matlockite-type SrClF by rVV10 => bulk elastic modulus 55 GPa; vs observed: bulk modulus = 61 GPa
bixbyite In2O3 (#206) by PBE0 => bulk elastic modulus 173 GPa; vs observed: bulk modulus = 184 GPa (powder, synchrotron XRD in diamond anvil cell at room temperature)
kieserite-type FeSO4·H2O by r2SCAN+rVV10, Reuss's bound, as under hydrostatic pressure => bulk elastic modulus 52 GPa; vs observed: bulk modulus = 45 GPa (high-pressure diffraction)
cubic BN by r2SCAN+D4 => bulk elastic modulus 397 GPa; vs observed: bulk modulus = 369 GPa (cubic)
half-Heusler HfNiSn (F-43m) by LDA => bulk elastic modulus 150 GPa
delafossite PdCrO2 by r²SCAN => bulk elastic modulus 191 GPa
chalcopyrite AgGaS2 (I-42d) by LDA => bulk elastic modulus 81 GPa; vs observed: bulk modulus = 66.8 GPa
CuSe3Br (#53) by optB88-vdW, Reuss's bound, as under hydrostatic pressure => bulk elastic modulus 18 GPa
Pb3Bi2S6 (#63) by OFR2 => bulk elastic modulus 54 GPa
K (#229) by rVV10 => bulk elastic modulus 4 GPa; vs observed: bulk modulus = 3.2 GPa (isothermal)
chalcopyrite CuGaSe2 (#122) by revPBE => bulk elastic modulus 54 GPa; vs observed: bulk modulus = 71 GPa (chalcopyrite)
C15 NbCr2 (#227) by r2SCAN+D3 => bulk elastic modulus 250 GPa; vs observed: bulk modulus = 229.4 GPa (experiment quoted from Chu et al. 1995)
2H-MoSe2 by vdW-DF-cx => bulk elastic modulus 52 GPa; vs observed: bulk modulus = 45.7 GPa (2H, high-pressure X-ray diffraction)
Nb2CAs MAX phase (#194), on the r2SCAN structure by RPA => bulk elastic modulus 216 GPa; vs observed: bulk modulus = 224 GPa (MAX phase)
AlB2-type TaB2 (P6/mmm) by r2SCAN+D3 => bulk elastic modulus 325 GPa; vs observed: bulk modulus = 336.3 GPa (AlB2-type hexagonal, powder, equation of state from high-pressure X-ray diffraction)
ilmenite FeTiO3 (R-3) by rVV10, under hydrostatic pressure => bulk elastic modulus 183 GPa; vs observed: bulk modulus = 170 GPa (ilmenite, 298 K)
monoclinic CaSi2O5 by vdW-DF2 => bulk elastic modulus 155 GPa; vs observed: bulk modulus = 178.2 GPa (titanite structure, A2/a, isothermal, high-pressure phase, K' fixed at 4, high-pressure X-ray diffraction)
Ba4Ru3O10 (#64) by PBEsol => bulk elastic modulus 112 GPa; vs observed: bulk modulus = 113.3 GPa (X-ray diffraction to 5.4 GPa)
1T-TiSe2 (P-3m1) by vdW-DF2 => bulk elastic modulus 29 GPa
L12 NbRh3 by PBE+D3 => bulk elastic modulus 275 GPa
calcite-type MgCO3 by PET-OMat, Reuss's bound at 300 K, on a structure that the potential relaxed and DFT didn't => bulk elastic modulus 91 GPa; vs observed: bulk modulus = 107 GPa (calcite structure, powder, 300 K, high-pressure energy-dispersive XRD)
MgAl2O4 spinel (#227) by revPBE+D3 => bulk elastic modulus 188 GPa; vs observed: bulk modulus = 193 GPa (normal spinel, literature compression study)
β-Mg2Si by rev-vdW-DF2 => bulk elastic modulus 55 GPa; vs observed: bulk modulus = 55 GPa
Pd by MS2 => bulk elastic modulus 202 GPa; vs observed: bulk modulus = 180.8 GPa (300 K)
otavite (CdCO3) by r2SCANh, Reuss's bound, as under hydrostatic pressure => bulk elastic modulus 102 GPa; vs observed: bulk modulus = 97 GPa
diamond-cubic Ge (Fd-3m) by LDA => bulk elastic modulus 72 GPa; vs observed: bulk modulus = 75 GPa (diamond, single crystal, adiabatic)
Mg2Pb (#225) by revPBE+D3 => bulk elastic modulus 42 GPa; vs observed: bulk modulus = 38.6 GPa (Voigt average from measured stiffnesses)
Na3Li(SO4)2·6H2O (#161) by vdW-DF2 => bulk elastic modulus 33 GPa
YAl2 (Fd-3m) by SCAN => bulk elastic modulus 84 GPa; vs observed: bulk modulus = 80 GPa
chalcopyrite CdSiP2 by B3LYP => bulk elastic modulus 74 GPa; vs observed: bulk modulus = 97 GPa (chalcopyrite)
spinel FeV2O4 by vdW-DF2 => bulk elastic modulus 166 GPa
chalcopyrite CuGaTe2 (#122) by PBEsol, Reuss's bound at 300 K, on the crystal relaxed again in that => bulk elastic modulus 54 GPa; vs observed: bulk modulus = 51.5 GPa (from speeds of sound)